Simulation summary

* TlCl in Fm-3m: PBEsol+SOC V/N 31 Å3/atom; vs expt.: TlCl (Pm-3m): volume 29.68 Å³/atom (diffraction)
* zinc-blende MgS: PBEsol+U (remark: without LO-TO splitting) highest phonon wavenumber at q = 0 (without LO–TO splitting) 333 cm^-1; vs expt.: MgS (Fm-3m): highest zone-centre phonon 240 cm⁻¹ (infrared spectroscopy)
* Cs2LiGaH4F2 in C2/m, +1% uniaxial strain along [001]: LDA strain energy per atom 0.324 meV atom⁻¹, uniaxial stress σ (positive in tension) 0.699 GPa
* ordered Cd0.5Zn0.5S in P3m1: LDA C33 137.2 GPa, C44 21.12 GPa, VRH Poisson's ratio 0.345, polycrystalline longitudinal sound velocity 4.728 km s⁻¹, speed of sound (shear waves, polycrystal) 2.297 km s⁻¹, Θ_D (elastic) 276.7 K